Calculated properties

formula & space group & system & functional & remark & result & measured \\
\hline
WSe2 & P-6m2 & +3% biaxial strain in the (0001) plane, other dimensions held & HSE06+D3 & - & calculated minimum vertical band gap 1.672 eV; direction-averaged hole mass m_h (harmonic mean) 0.751 m0; ΔE vs. the undeformed cell 26.78 meV/atom; direction-averaged in-plane stress σ_ip (positive for tension) 6.567 GPa & WSe2 (2H (Bernal-stacked) bilayer, P63/mmc): hole mass 0.38 m_e (few layers, 2 layers, scanning SET compressibility); unstrained WSe2 (P63/mmc): smallest direct gap 1.62 eV (300 K, piezoreflectance) \\
Se2 Sn1 Ta1 & P6₃/mmc & - & HISS & - & DOS within ~0.2 eV of E_F 0.290 states/eV per atom; Hill shear modulus 31.14 GPa; modulus of elasticity (Hill average) 81.50 GPa; elastic constant C11 150.4 GPa; elastic constant C12 45.20 GPa; elastic constant C13 18.17 GPa & - \\
F4 Mn1 Na2 & Fmmm & - & DFT (PBEsol) & - & crystallographic density D_x 2.900 g cm⁻³; average distance from each atom to its closest neighbor 2.089 Å; lattice parameter a 5.852 Å; lattice constant b 5.856 Å; length of lattice vector c 11.82 Å; ⟨d_NN⟩ (Na site, 9-fold coordination) 2.740 Å & - \\
YV2Ru3 & P4/mmm & on the lattice of YNb2Ru3 & MS-B86bl & - & DOS within ~0.2 eV of E_F 0.856 states/eV per atom & - \\
Mn1 Pb3 Ru4 & I4/mmm & +0.8% (001) biaxial strain & DFT (PBEsol) & - & DOS within ~0.4 eV of E_F 0.651 states/eV per atom; largest atomic spin magnetic moment 3.491 μ_B; ΔE vs. the undeformed cell 1.741 meV/atom; direction-averaged in-plane stress σ_ip (positive for tension) 2.115 GPa & - \\
Pd7 Sn1 & Fm3̄m & - & PBEsol+DMFT & - & largest local d moment surviving at long times in the paramagnet 0.076 μ_B; largest equal-time local magnetic moment of any d shell 0.712 μ_B; ratio of the quasiparticle effective mass to the band mass 1.136 & - \\
Au1 Pt9 Sn2 & P4/mmm & - & r2SCAN meta-GGA & - & mean atomic volume 16 Å³/atom & - \\
C₆H₆IP & P2₁/m & - & HSE06+D3 & - & ⟨d_NN⟩ (P site, 2-fold coordination) 1.719 Å & - \\
Lu3 O3 Sb1 & C2/m & - & r²SCAN-L & - & calculated energy gap 0.4 eV & - \\
Sc2IrCo & P4/mmm & P4/mmm order with 33% unlike pairs & optPBE-vdW & doubtful: it includes the strain energy of another functional's geometry & E − E(P4/mmm order, 67% unlike pairs) 5.165 meV/atom & - \\
La4 O12 Ti3 & R3̄ & +5.4% [112̄0]/[11̄00] shear strain & MACE-MPA-0+D3(BJ) (machine-learned potential) & - & ΔE vs. the undeformed cell 9.650 meV/atom; τ 4.698 GPa & - \\
Ga1 Hf4 N2 Ni1 & P6̄m2 & - & PET-OMat-S (machine-learned potential) & - & compression modulus 163 GPa & - \\
In6 S7 & P2₁/m & +1.6% axial strain in the [010] direction & PET-MAD-S 1.6 (machine-learned potential) & - & mean atomic volume 23 Å³/atom & unstrained In6 S7 (P21/m): volume 22.86 Å³/atom (diffraction) \\
Pb3 S2 Te1 & P3̄m1 & P3̄m1 ordering, 17% unlike pairs & HSE06 hybrid DFT & - & mean atomic volume 29 Å³/atom & - \\
GaAlB2As4 & Imm2 & - & PBEsol+D3(BJ) & doubtful: the gap is so narrow that the bands may be crossed or inverted & calculated energy gap 0.1 eV & - \\
In2TeSe & P-3m1 & - & HSE12s & - & calculated minimum vertical band gap 0.949 eV & - \\